Simulation summary

We ran SOGGA on the (11-20) surface of HfTi2C2 (space group R-3m) (4.7 Å film) (remark: doubtful: it includes the strain energy of another functional's geometry) and found that its surface energy is 3.12 J/m².
We ran DFT (r2SCAN) on BaSrIn2I6 (space group R3) and found that its density is 4.051 g/cm³, its mean distance to the nearest neighbour is 3.349 Å, its lattice constant a is 8.751 Å, its lattice constant c is 22.54 Å and its mean distance from In to its 6 nearest neighbours is 3.506 Å.
We ran WC on the (110) facet of Cu2SnS2Se (space group Cmc21) (11.6 Å slab) (remark: doubtful: it includes the strain energy of another functional's geometry) and found that its surface energy is 0.45 J/m².
We ran hybrid DFT (HSE06) on the (11-20) surface of Zn5SSe3Te (space group R3m) (6.0 Å film) and found that its calculated band gap is 2.86 eV.
When the (10-11) facet of Pd2AuBi4 (space group R-3m) (7.8 Å slab) is calculated with HISS (remark: doubtful), the work function is 4.37 eV.
We ran optB88-vdW on Hf3Se2 (space group I4/mmm) and found that its calculated band gap is 0.00 eV.
When LaHg2 (P6/mmm) is measured, the volume is 25.83 Å³/atom (diffraction). When LaHg2 (space group P6/mmm) is calculated with DFT (PBEsol), the volume is 25.2 Å³ per atom.
When Bi12S23I (space group Cm) is calculated with r²SCANh, the calculated widest gap near the Fermi level is 1.333 eV, the calculated gap between filled and empty levels is 1.333 eV and the largest spin moment on one atom is 0.533 μB.